crystal & symmetry & case & method & remark & result & expt. \\
\hline
Ge3 N8 Si3 & Cc, no. 9 & at 5 GPa & r²SCAN & - & average volume per atom 11.1 Å³/atom & - \\
Ge1 N8 Si5 & Cc, no. 9 & - & AM05 & - & harmonic mean of the directional hole effective masses 1.420 m_0 & - \\
O6 Si2 Sn1 & C222, no. 21 & on the lattice of Si2GeO6 & PBEsol & doubtful & harmonic mean of the directional hole effective masses 2.041 m_0 & - \\
Co3 Ni2 Si10 & Immm, no. 71 & +3% biaxial strain in the (001) plane & PBEsol & - & average volume per atom 13.0 Å³/atom & - \\
Mo1 O6 W1 & P4mm, no. 99 & - & LDA & doubtful: it includes the strain energy of another functional's geometry & formation energy per atom -2.39 eV atom⁻¹ & - \\
Cl4 Mn1 Na2 & Pbam, no. 55 & spins ferromagnetic & PBE & - & maximum site-projected spin moment 4.359 μB & - \\
wurtzite SiGe & - & -1.2% uniaxial strain along [11-20] & GFN1-xTB (tight binding) & - & energy difference ΔE with respect to the unstrained lattice 1.168 meV atom⁻¹; longitudinal stress in uniaxial tension (+) or compression (−) -1.351 GPa & - \\
Mo1 Si4 W1 & I4$_{1}$/amd, no. 141 & - & WC & - & DOS within ~0.4 eV of E$_{F}$ 0.122 states/eV per atom & - \\
S5 Ta1 V1 & I4mm, no. 107 & at 1 GPa & PBE & - & dilatation ΔV/V -1.903 % & - \\
Pb2 Sn2 Ti2 Zr1 & Fmmm, no. 69 & - & PBEsol & - & DOS within ~0.2 eV of E$_{F}$ 0.807 states/eV per atom & - \\
Ga3AlN4 & P3m1 & - & PBE & - & isotropic shear modulus μ (Hill approximation) 108.3 GPa; Hill-averaged Young's modulus 269.8 GPa; elastic stiffness c11 335.9 GPa; elastic stiffness c12 115.5 GPa; elastic stiffness c13 82.28 GPa & - \\
Bi2 Mo3 Zr3 & R32, no. 155 & -3% biaxial strain in the (0001) plane & LDA & - & calculated band gap E$_{g}$ 0.00 eV & - \\
rhombohedral BiFeO3 & R3c & - & PBE & doubtful & electron effective mass 8.86 m_0 & - \\
Mg1 O2 Zn1 & P3m1, no. 156 & +3% biaxial strain in the (0001) plane & rSCAN & - & energy difference ΔE with respect to the unstrained lattice 11.95 meV atom⁻¹; average in-plane stress (tensile positive) 5.055 GPa & - \\
SrLa2Hf3O9 & P-3m1 & - & SevenNet-0 (machine-learned potential) & - & softest optical mode frequency at q = 0 (negative if unstable) -154.1 cm-1 & - \\
Br2 Cd1 Cs1 I1 & P4/mmm, no. 123 & on the lattice of CsPbIBr2 & HSE06 & - & calculated band gap E$_{g}$ 0.93 eV & - \\
Al2 Ta1 & Cmmm, no. 65 & - & PBEsol & - & average volume per atom 15.8 Å³/atom & - \\
F6 K1 Na1 Zn2 & Fm$\bar{3}$m, no. 225 & at 3 GPa & PBE & - & length of lattice vector a 8.076 Å; D$_{calc}$ 3.870 g cm⁻³; mean nearest-neighbour (NN) spacing 2.186 Å; shortest center-to-vertex distance in the K coordination polyhedron 2.855 Å; maximum first-shell bond length around potassium 2.855 Å; dilatation ΔV/V -3.666 % & - \\
C4 Nb1 Ta3 & C2/m, no. 12 & - & PBE & - & length of lattice vector a 10.51 Å; unit cell dimension b 3.167 Å; c-axis length 5.488 Å; D$_{calc}$ 12.63 g cm⁻³; mean nearest-neighbour (NN) spacing 2.235 Å; cell angle beta (conventional cell) 100.0 ° & - \\
Re1 S3 Se1 Ti1 & P3m1, no. 156 & -3% biaxial strain in the (0001) plane, other dimensions held & PBE+D3(BJ) & - & maximum site-projected spin moment 0.206 μB; energy difference ΔE with respect to the unstrained lattice 19.05 meV atom⁻¹; average in-plane stress (tensile positive) -5.162 GPa & - \\
B2 N3 Sc1 & P3m1, no. 156 & - & PBEsol & - & formation energy per atom -0.79 eV atom⁻¹ & - \\
As2 Ga2 In1 P1 & Imm2, no. 44 & -3% biaxial strain in the (001) plane, other dimensions held & LDA & - & harmonic mean of the directional hole effective masses 0.111 m_0; energy difference ΔE with respect to the unstrained lattice 22.42 meV atom⁻¹; average in-plane stress (tensile positive) -5.503 GPa & - \\
Al1 In1 N4 Sc2 & Imma, no. 74 & at 6 GPa & PBEsol & - & maximum first-shell bond length around nitrogen 2.295 Å; dilatation ΔV/V -2.632 % & - \\
Ni3Cu3Al2 & P-4m2 & -1.5% biaxial strain in the (110) plane & PET-OMat-S (machine-learned potential) & - & energy difference ΔE with respect to the unstrained lattice 4.392 meV atom⁻¹; average in-plane stress (tensile positive) -4.011 GPa & - \\
Ge1 O8 Pb2 Si1 & Pm, no. 6 & - & PBEsol & - & mean distance d$_{avg}$ of the 6 nearest atoms from the Pb site 2.148 Å & - \\
cubic boron phosphide & - & - & GW (G₀W₀@PBE) & - & calculated minimum direct band gap 4.317 eV & BP (F-43m): smallest direct gap = 4.25 eV (film, photo- and electroreflectance) \\
Al5 B1 Sb6 & P3m1, no. 156 & - & MACE-MPA-0 (machine-learned potential) & - & bulk modulus K 58 GPa & - \\
Co2 Ni1 Pt1 & P4/mmm, no. 123 & on the lattice of FeCo2Ni & SCAN & - & DOS within ~0.2 eV of E$_{F}$ 0.708 states/eV per atom; Fermi-surface average of v$_{F}$ 4.243 10⁵ m/s; spin polarization near the Fermi level -55.85 %; maximum site-projected spin moment 2.014 μB & - \\
YAlN2 & C2/m & - & PBEsol & - & mean distance d$_{avg}$ of the 4 nearest atoms from the Y site 2.277 Å & - \\
Al1 Bi2 Fe1 O6 & R3, no. 146 & -1.5% uniaxial strain along [0001] & MACE-MPA-0 (machine-learned potential) & not the ground state & average volume per atom 12.2 Å³/atom & - \\
C1 Hf4 N4 Ti1 & R3m, no. 160 & -3% biaxial strain in the (10-10) plane & PBE & - & average volume per atom 11.0 Å³/atom & - \\
carbon (C) & R$\bar{3}$, no. 148 & - & SevenNet-0 (machine-learned potential) & doubtful & average volume per atom 5.6 Å³/atom & C (Fd-3m): volume = 5.67 Å³/atom (313 K, diffraction) \\